Computed values

Q: What does r²SCANh give for potassium copper niobium sulfide (K2CuNbS4) (space group Fddd, no. 70)?
A: The E_form is -1.3 eV per atom.

Q: What does LDA give for thorium oxide selenide (ThOSe) (space group P4/nmm, no. 129)?
A: The E_form is -3.1 eV per atom.

Experiment gives Ta3N5 (Cmcm) a formation enthalpy of -849.8 kJ/mol (powder, high-temperature oxide melt drop solution calorimetry).
Task: estimate the PBE result for orthorhombic tritantalum pentanitride.
Answer: E_form -1.0 eV per atom

Task: estimate the HSEsol result for intermetallic MnIrSn (space group F-43m, no. 216).
Answer: E_form -0.4 eV per atom

When MoF5 (C2/m) is measured, the formation enthalpy is -2.396 eV/atom (alkaline hydrolysis calorimetry).
Q: What does PBE0 give for MoF5 (space group C2/m) (remark: it relaxed far from the starting structure)?
A: The E_form is -2.6 eV per atom.

Task: estimate the revPBE+D3 result for Cd12Ge17B8O58 (space group P-4).
Answer: E_form -1.6 eV per atom

Q: What does optB86b-vdW give for Tl4CdI6 (space group P4/mnc)?
A: The E_form is -0.6 eV per atom.

Measurements on OsO4 (C2/c) find a formation enthalpy of -394.1 kJ/mol, or -0.8169 eV/atom (yellow, 298 K).
Task: estimate the r²SCANh result for OsO4 (space group C2/c).
Answer: E_form -0.9 eV per atom

Q: What does vdW-DF-cx give for manganese thiophosphate (MnPS3) (space group C2/m, no. 12)?
A: The E_form is -0.4 eV per atom.

Task: estimate the r²SCAN0 result for spinel mercury chromium selenide.
Answer: E_form -0.8 eV per atom

Experimentally, AlH3 (R-3c) has a formation enthalpy of -2.75 kcal/mol (hexagonal, 298 K).
Q: What does rVV10 give for AlH3 (space group R-3c)?
A: The E_form is -0.1 eV per atom.

In the lab, HfAl3 (I4/mmm) shows a formation enthalpy of -148 kJ/mol (powder, 300 K, high-temperature direct drop calorimetry).
Q: What does RPA give for D023 hafnium trialuminide (structure from r2SCAN relaxation)?
A: The E_form is -0.4 eV per atom.